orthorhombic Bi2NbTa (#44) by PBE → volume 23.2 Å^3/atom
cubic FeAgK2F6 (#225) by LDA+U (remark: not the ground state) → volume 14.6 Å^3/atom
tetragonal Ti2CSe2 (#139) by r2SCAN → average DOS within approximately ±0.2 eV of the Fermi level 0.382 states/eV per atom
trigonal Zn2CdS3 (#156), uniaxial strain ∥ [1-100]: -1.2% by PBE → direction-averaged hole mass mh (harmonic mean) 0.488 m0, strain-induced change in total energy 0.792 meV atom⁻¹, longitudinal stress in uniaxial tension (+) or compression (−) -0.858 GPa
orthorhombic NbRbS3 (#38) by PBEsol (remark: without LO-TO splitting) → highest Γ-point phonon frequency 411 1/cm
alumotantite (aluminium tantalate), -0.8% (010) biaxial strain by PBEsol → strain-induced change in total energy 1.824 meV atom⁻¹, average in-plane stress (σxx + σyy)/2 (tensile > 0) -3.614 GPa
tetragonal IrLaKO4 (#107) by SevenNet-l3i5 (machine-learned potential) (remark: without LO-TO splitting) → highest Γ-point phonon frequency 561 1/cm
cubic niobium dioxide (#225), pressurized to 6 GPa by r2SCAN → computed VBM–CBM gap 0.00 eV; vs measured: NbO2 (I41/a) at ambient pressure: band gap = 0.88 eV
rhombohedral ScInO3 (#161) by HSE06 → computed VBM–CBM gap 4.18 eV
cubic Pb3Ba (#221), constrained to the CaPb3 lattice by PBEsol → computed VBM–CBM gap 0.00 eV; vs measured: unstrained Pb3Ba (R-3m): band gap = 0 eV (a metal, no gap)
rutile VO2 (P42/mnm) by PBE → average DOS within approximately ±0.2 eV of the Fermi level 0.512 states/eV per atom, spin polarization ratio near the Fermi energy 96.16 %, largest on-site spin moment 0.833 μ_B
orthorhombic PdLu4Ge8 (#25), pressurized to 5 GPa by PBEsol → a 3.838 Å, unit cell dimension b 3.906 Å, unit cell dimension c 15.70 Å, calculated density 9.790 g/cm^3, average nearest-neighbor distance ⟨dNN⟩ 2.635 Å, shortest bond length from Pd to its first coordination sphere 2.375 Å
monoclinic Ni3CoGe2Si2 (#6) by PBEsol → E_form -0.49 eV atom⁻¹
rhombohedral NiFeCa3O6 (#167) by PBE+U → largest on-site spin moment 4.230 μ_B
TaV2MoS6 (R3) by MS2 (remark: not the ground state; doubtful) → computed VBM–CBM gap 0.00 eV
trigonal carbon dioxide (#154), pressurized to 2.5 GPa by PBEsol → computed VBM–CBM gap 6.12 eV